{"compound": "NiSnF6", "space_group": "R-3", "method": "hybrid DFT (HSE06)", "lattice parameter a [angstrom]": 5.303, "lattice parameter c [angstrom]": 13.77, "crystal density [g/cc]": 4.327, "average distance from each atom to its closest neighbor [angstrom]": 1.974, "shortest Sn–X distance (X in the first shell) [angstrom]": 1.969, "longest Sn–X distance (X = first-shell neighbor) [angstrom]": 1.969, "experiment": "a = 5.15 Å (powder, uncertain last digit)"}
{"compound": "strontium dioxide", "space_group": "Pna2_1", "system": "in the CaO2 lattice", "method": "PET-OMat-S (machine-learned potential)", "maximum phonon frequency at Γ (simulation cell) [1/cm]": 943.2}
{"compound": "PbGe9Si2", "space_group": "P3m1", "method": "HLE17", "computed band gap E_g [eV]": 0.00}
{"compound": "LaGeAl3", "space_group": "I4mm", "method": "PBEsol+D3(BJ)", "density of states within about 0.2 eV of the Fermi energy [states/eV per atom]": 0.349}
{"compound": "Hf2SiGeO8", "space_group": "I-4m2", "method": "DFT (PBEsol)", "computed band gap E_g [eV]": 4.80}
{"compound": "Ba2InAlO5", "space_group": "Imma", "method": "DFT (PBEsol)", "remark": "doubtful", "hole eff. mass (directional harmonic avg.) [m0]": 0.691}
{"compound": "Cd4MnSe2Te3", "space_group": "Imm2", "method": "DFT (PBEsol)", "remark": "not the ground state", "largest single-site spin moment (m_max) [μB]": 4.329}
{"compound": "Na2SrSnBr6", "space_group": "R3", "method": "hybrid DFT (HSE06)", "lattice parameter a [angstrom]": 7.594, "lattice parameter c [angstrom]": 20.34, "crystal density [g/cc]": 3.589, "average distance from each atom to its closest neighbor [angstrom]": 2.965}
{"compound": "Sc3PtRh2Ga3", "space_group": "P-62m", "method": "v2-sregTM", "computed band gap E_g [eV]": 0.00}
{"compound": "AlB4N5", "space_group": "I-4", "system": "4 GPa", "method": "DFT (r2SCAN)", "volume strain ε_V [%]": -1.150}
{"compound": "BeZnS2", "space_group": "Pmn2_1", "method": "TPSSh", "computed smallest valence-to-conduction band gap at the same k-point [eV]": 3.678}
{"compound": "Ag3CuAl6", "space_group": "P-3m1", "method": "hybrid DFT (HSE06)", "density of states within about 0.2 eV of the Fermi energy [states/eV per atom]": 0.185}
{"compound": "P", "space_group": "P2/m", "system": "+0.5% uniaxial strain along [010]", "method": "r2SCAN+D3(BJ)", "cell volume per atom [Å³/atom]": 19.9, "experiment": "unstrained P (Cmce): volume 19.03 Å³/atom (293 K, diffraction)"}
{"compound": "calcite calcium carbonate", "system": "4 GPa", "method": "SevenNet-0+D3(BJ) (machine-learned potential)", "cell volume per atom [Å³/atom]": 11.8, "experiment": "CaCO3 (R-3c) at ambient pressure: volume 12.14 Å³/atom (diffraction)"}
{"compound": "Sc6Ga2N", "space_group": "Fm-3m", "system": "under biaxial strain of -0.5% in the (001) plane", "method": "DFT (r2SCAN)", "cell volume per atom [Å³/atom]": 18.7}
{"compound": "CuAuZnGeSe4", "space_group": "I-4", "method": "hybrid DFT (HSE06)", "computed band gap E_g [eV]": 0.71}
{"compound": "CoCuIn3", "space_group": "P3m1", "system": "+3% (11-20) biaxial strain, out-of-plane dimension fixed", "method": "hybrid DFT (HSE06)", "computed band gap E_g [eV]": 0.00}
{"compound": "TaRhCo", "space_group": "P6_3/mmc", "system": "under biaxial strain of +1.5% in the (0001) plane", "method": "DFT (r2SCAN)", "remark": "without LO-TO splitting", "ω_max(Γ) [1/cm]": 271}
{"compound": "HfSn3Zr4P2", "space_group": "Fmmm", "method": "mBEEF", "ΔH_f [eV/atom]": 0.15}
{"compound": "ScCuSSe", "space_group": "C2/m", "method": "DFT (PBEsol)", "electron effective mass m* [m0]": 0.75}
{"compound": "SnSi5", "space_group": "P2/m", "method": "GFN1-xTB (tight binding)", "remark": "without LO-TO splitting", "ω_max(Γ) [1/cm]": 487}
{"compound": "zinc-blende SnGe", "system": "under biaxial strain of +3% in the (001) plane", "method": "PET-OMat-S (machine-learned potential)", "strain energy per atom [meV per atom]": 10.13, "mean in-plane normal stress in the tension-positive convention [GPa]": 1.832}
{"compound": "ScIn2", "space_group": "P6/mmm", "method": "DFT (r2SCAN)", "density of states within about 0.2 eV of the Fermi energy [states/eV per atom]": 0.447, "average Fermi velocity [10⁵ m/s]": 5.215, "direction-averaged Drude plasma frequency [eV]": 4.383, "intraband plasma frequency ω_p (E ∥ ab) [eV]": 3.845, "free-carrier plasma energy in the c direction [eV]": 5.297, "direction-averaged ρλ [10⁻¹⁶ Ω m²]": 17.27}
{"compound": "FeCuC5N6O", "space_group": "I4mm", "system": "under biaxial strain of -1.2% in the (001) plane", "method": "WC", "magnetic moment per atom [μ_B/atom]": 0.07}
{"compound": "ZrNbS3Te", "space_group": "P3m1", "method": "rVV10", "lowest Γ-point phonon frequency excluding acoustic modes (imaginary reported as negative) [1/cm]": 20.65}
{"compound": "Ga2AlPN2", "space_group": "Imm2", "method": "PBEsol+D3(BJ)", "density of states within about 0.2 eV of the Fermi energy [states/eV per atom]": 0.054}
{"compound": "Be2CuAlTe4", "space_group": "I-42m", "system": "3 GPa", "method": "HISS", "cell volume per atom [Å³/atom]": 23.7}
{"compound": "Rb4SSe", "space_group": "P4/mmm", "system": "under biaxial strain of +1% in the (001) plane", "method": "vdW-DF-cx", "remark": "without LO-TO splitting", "ω_max(Γ) [1/cm]": 165}
{"compound": "AlB2-type ZrB2", "space_group": "P6/mmm", "method": "DFT (r2SCAN)", "crystal density [g/cc]": 6.073, "average distance from each atom to its closest neighbor [angstrom]": 2.069, "lattice parameter a [angstrom]": 3.167, "lattice parameter c [angstrom]": 3.553, "average bond length from Zr to its 12 closest atoms [angstrom]": 2.549, "experiment": "density 6.09 g/cm³ (AlB2 type, X-ray density), a = 3.169, c = 3.532 Å (C32)"}
{"compound": "Hg2SeTe", "space_group": "R3m", "system": "under biaxial strain of +4.5% in the (11-20) plane", "method": "Stillinger-Weber (force field)", "strain energy per atom [meV per atom]": 25.02, "mean in-plane normal stress in the tension-positive convention [GPa]": 2.712}
{"compound": "tricopper silicide", "space_group": "Pm-3m", "system": "in the Cu3Ge lattice", "method": "hybrid DFT (HSE06)", "lowest Γ-point phonon frequency excluding acoustic modes (imaginary reported as negative) [1/cm]": 116.1}
{"compound": "ScInAl2O6", "space_group": "P-3m1", "system": "4 GPa", "method": "MACE-MPA-0 (machine-learned potential)", "cell volume per atom [Å³/atom]": 10.7}